Computed values

Formula, Symmetry, System, Theory, Result, experimental value
BGaIrNi2, "P4/mmm, No. 123", -, PET-OMat-S (machine-learned potential), bulk modulus 194 GPa, -
NbNi3, Pmmn, +1.6% biaxial strain in the (010) plane, r2SCAN+SOC, volume 12 Å³ per atom, unstrained NbNi3 (Pmmn): volume 12.44 Å³/atom (diffraction)
AgF6RbZr, "P312, No. 149", -, SCAN, theoretical smallest direct gap 3.754 eV, -
CrV, "Pm-3m, No. 221", -, GGA-PBEsol, longitudinal speed of sound in a polycrystal 6.704 km/s; transverse speed of sound in a polycrystal 2.917 km/s; elastic Debye temperature 429.6 K, -